CHf2N3Nb2 [R-3m]; PBEsol; DOS near E_F (about ±0.2 eV) 0.341 states/eV per atom
O6RbVW [Ima2]; r2SCAN; max. atomic spin moment m_s 0.000 μ_B
CrNSb [P4/nmm]; PBE; volume per atom 16.6 A^3/atom
Ti2NbCN2 [P-3m1], -1.5% biaxial strain in the (0001) plane; PBEsol; calculated band-gap energy 0.00 eV
BiLaOS2, two-dimensional crystal; RPBE; electron affinity (EA) 4.21 eV
Cd6HgTe7 [R3m]; Stillinger-Weber (force field); volume per atom 33.9 A^3/atom
Co4MoTi [P-6m2]; LDA; calculated band-gap energy 0.00 eV
Y3Mn3Ga [Cmcm]; PBE; ΔE_f -0.04 eV atom⁻¹
MnCl2 [C2/m], +2.4% biaxial strain in the (001) plane; PBEsol; max. atomic spin moment m_s 4.462 μ_B
B2FeNi [P21/m], uniaxial [001] strain of +0.8%; PBEsol; lattice constant a 3.916 angstrom; lattice constant b 3.005 angstrom; c-axis length 5.241 angstrom; D_calc 7.334 g cm⁻³; mean nearest-neighbor separation 1.945 angstrom; shortest Fe–X distance (X in the first shell) 2.080 angstrom
CuMnO2 [P-1], +2.4% biaxial strain in the (100) plane; PBEsol; electron effective mass m* 0.89 mₑ
β-SnS [Cmcm], -2.4% uniaxial strain along [001]; LDA; volume per atom 22.5 A^3/atom [experiment: unstrained SnS (Pnma): volume 24.31 Å³/atom (diffraction)]
Mn2O9RuSr3 [P63/mmc]; PBE+U; volume per atom 12.5 A^3/atom
TaCo6Ge6 [P6/mmm], +1% uniaxial strain along [1-100]; PBE; DOS near E_F (about ±0.4 eV) 0.777 states/eV per atom; strain-induced change in total energy 1.001 meV atom⁻¹; uniaxial stress (tension positive) 2.523 GPa
Cs2F6FeNa [Fm-3m]; PBEsol; max. atomic spin moment m_s 4.136 μ_B
O6Pb2SbSc [P4/mmm]; r2SCAN+rVV10; bulk modulus 165 GPa
vacancy-ordered double perovskite Cs2TeCl6 [Fm-3m], -1.5% uniaxial strain along [110]; HSE06@PBE; calculated band-gap energy 3.39 eV [experiment: unstrained Cs2TeCl6 (Fm-3m): optical gap 2.51 eV (powder, optical absorption edge)]
CoCu [Pmm2]; LAK; net spin moment 0.93 μB/atom
cubic zirconia [Fm-3m]; LDA; volume per atom 10.6 A^3/atom [experiment: volume 10.99 Å³/atom (diffraction)]
BaCu3Ga4 [P4/mmm]; PET-OMat-S (machine-learned potential); lowest optical phonon frequency at Γ (imaginary shown as negative) 66.58 1/cm
Hg2Sr [P6/mmm]; SCAN (remark: doubtful); mean Fermi velocity ⟨v_F⟩ 5.720 10⁵ m/s
GaIn3Sb4 [R3m]; PBEsol; ΔE_f -0.07 eV atom⁻¹
NbRh [P4/mmm]; r2SCAN; volume per atom 15.6 A^3/atom [experiment: volume 15.38 Å³/atom (diffraction)]
AuInPdPt [Pmm2], under biaxial strain of +0.5% in the (001) plane; PBE; lattice constant a 3.048 angstrom; lattice constant b 3.847 angstrom; c-axis length 5.906 angstrom; D_calc 14.71 g cm⁻³; mean nearest-neighbor separation 2.855 angstrom; shortest Pd–X distance (X in the first shell) 2.859 angstrom